tetragonal LiGe (I4_1/amd) was studied in PET-OMat-S (machine-learned potential), where its average volume per atom equals 16.1 Å^3/atom. Experimentally, LiGe (I41/a) has a volume of 17.23 Å³/atom (293 K, diffraction).
Within r²SCAN, orthorhombic CrCS(100) surface (Pmn2_1) (5.8 Å thin film) (remark: doubtful: it includes the strain energy of another functional's geometry) is found to have an E_surf of 0.21 J/m2.
rhombohedral InBP2(11-20) surface (R3m) (7.4 Å thin film) was studied in PET-MAD-S 1.6 (machine-learned potential), where its E_surf equals 0.30 J/m2.
A Ga_Te^× center (site 1 of 4) in a sheet of Ga3Te2Se (relative to the pure elements, supercell of 36 atoms) was studied in r²SCAN (remark: doubtful: it includes the strain energy of another functional's geometry), where its E_form equals 2.41 eV.